Computed values

- GdB6 (Pm-3m): PBE lattice parameter a 4.113 Å [experiment: a = 4.12 Å (D2_1 (CaB6 type))]
- chalcopyrite InAgTe₂: rev-vdW-DF2 lattice parameter a 6.511 Å, lattice parameter c 12.895 Å [experiment: a = 6.43, c = 12.59 Å (chalcopyrite)]
- MoPt2-type VPt2 (Immm): PBE+D3 lattice parameter a 2.712 Å, lattice parameter b 3.785 Å, lattice parameter c 8.313 Å [experiment: a = 2.73, b = 3.8, c = 8.323 Å (diffraction, on the paper's own axes)]
- YbP (No. 225): revPBE+D3 lattice parameter a 5.496 Å [experiment: a = 5.551 Å (diffraction)]
- B2 IrSc: PBE lattice parameter a 3.229 Å [experiment: a = 3.205 Å (CsCl type)]
- TlAgTe2 (I-4m2): AM05 lattice parameter a 3.473 Å, lattice parameter c 18.772 Å [experiment: a = 3.92, c = 15.22 Å (298 K)]
- SnCu₂Tl₂S₄ (No. 72): RPBE lattice parameter a 5.404 Å, lattice parameter b 12.005 Å, lattice parameter c 14.111 Å [experiment: a = 5.379, b = 11.268, c = 13.413 Å (175 K, diffraction, on the paper's own axes)]
- rock-salt AgBr (No. 225): rVV10 lattice parameter a 5.843 Å [experiment: a = 5.77 Å (sodium chloride structure, 298 K)]
- Hg₂Pt (No. 123): revTPSS lattice parameter a 4.727 Å, lattice parameter c 2.930 Å [experiment: a = 4.68, c = 2.91 Å]
- PdCoO₂ delafossite: MS2 lattice parameter a 2.825 Å, lattice parameter c 17.733 Å [experiment: a = 2.831, c = 17.746 Å (delafossite 3R, hexagonal setting, powder X-ray diffraction)]
- Rh2VSn (I4/mmm): r2SCAN+D3 lattice parameter a 4.092 Å, lattice parameter c 7.162 Å [experiment: a = 4.062, c = 7.291 Å (tetragonally distorted Heusler)]
- GaF3 (R-3c): r2SCAN+D3 lattice parameter a 4.891 Å, lattice parameter c 13.105 Å [experiment: a = 5, c = 12.97 Å (VF3 type)]
- CeN (Fm-3m): revPBE+D3 lattice parameter a 4.998 Å [experiment: a = 5.01 Å (NaCl type)]
- M'-YTaO4 (P2/c): r2SCAN lattice parameter a 5.118 Å, lattice parameter b 5.467 Å, lattice parameter c 5.306 Å, interaxial angle β 96.56 ° [experiment: a = 5.295, b = 5.46, c = 5.108 Å (M' monoclinic, 300 K, P2/a setting, powder XRD, on the paper's own axes)]
- ScPd (Pm-3m): LDA lattice parameter a 3.229 Å [experiment: a = 3.282 Å (CsCl type)]
- KB₆ (No. 221): rev-vdW-DF2 lattice parameter a 4.207 Å [experiment: a = 4.232 Å]
- double perovskite WCoBa₂O₆: revPBE lattice parameter a 8.222 Å [experiment: a = 8.106 Å (cubic double perovskite, rock-salt ordered, 300 K, neutron powder diffraction)]
- Zn4Si2O7(OH)2·H2O (Imm2): PBE0 lattice parameter a 8.465 Å, lattice parameter b 10.740 Å, lattice parameter c 5.121 Å [experiment: a = 8.388, b = 10.718, c = 5.131 Å (diffraction, on the paper's own axes)]
- BiAgCs₂Cl₆ double perovskite (No. 225): vdW-DF3-opt2 lattice parameter a 10.725 Å [experiment: a = 10.775 Å (powder X-ray diffraction at room temperature)]
- Rb3Nb2AsSe11 (Cc): BLYP (remark: it relaxed far from the starting structure) lattice parameter a 16.046 Å, lattice parameter b 14.471 Å, lattice parameter c 10.610 Å, interaxial angle β 97.91 °
- TmFeO3 (Pnma): HSEsol lattice parameter a 5.505 Å, lattice parameter b 7.488 Å, lattice parameter c 5.158 Å [experiment: a = 5.576, b = 7.584, c = 5.251 Å (diffraction, on the paper's own axes)]
- Bi₂Ba₃TeO₉ (No. 165): rev-vdW-DF2 lattice parameter a 6.230 Å, lattice parameter c 14.809 Å [experiment: a = 6.183, c = 14.864 Å (diffraction)]
- B2 CuY: vdW-DF3-opt2 lattice parameter a 3.448 Å [experiment: a = 3.476 Å (CsCl type, 298 K)]
- InI (No. 63): MS2 lattice parameter a 4.801 Å, lattice parameter b 12.613 Å, lattice parameter c 4.761 Å [experiment: a = 4.75, b = 12.76, c = 4.91 Å (diffraction, on the paper's own axes)]
- geikielite (TiMgO₃): PBEsol lattice parameter a 5.051 Å, lattice parameter c 13.863 Å [experiment: a = 5.05, c = 13.93 Å (E2_2)]
- cubic AlAs: optB86b-vdW lattice parameter a 5.697 Å [experiment: a = 5.661 Å (zincblende, 298 K)]
- KEuPSe4 (P21/m): r2SCAN lattice parameter a 6.876 Å, lattice parameter c 9.060 Å, interaxial angle β 107.50 ° [experiment: a = 6.847, b = 6.952, c = 9.044 Å (crystal structure refinement, on the paper's own axes)]
- tetragonal Mo₂N: PBE+D3 lattice parameter a 4.224 Å, lattice parameter c 7.935 Å [experiment: a = 4.21, c = 8.06 Å (tetragonal)]
- NiCeC₂ (No. 38): r2SCAN+D4 lattice parameter a 3.850 Å, lattice parameter b 4.498 Å, lattice parameter c 6.032 Å [experiment: a = 3.875, b = 4.548, c = 6.16 Å (orthorhombic NiCeC2-type, 300 K, Amm2 setting, powder XRD, on the paper's own axes)]
- Sn2Ta2O7 (Fd-3m): BLYP lattice parameter a 10.827 Å [experiment: a = 10.48 Å (pyrochlore)]
- L21 AlZrNi₂: revTPSS lattice parameter a 6.062 Å [experiment: a = 6.123 Å (Cu2MnAl type)]
- ZnMn₂As₂ (No. 164): PBEsol lattice parameter a 3.792 Å, lattice parameter c 6.704 Å [experiment: a = 4.099, c = 6.572 Å (diffraction)]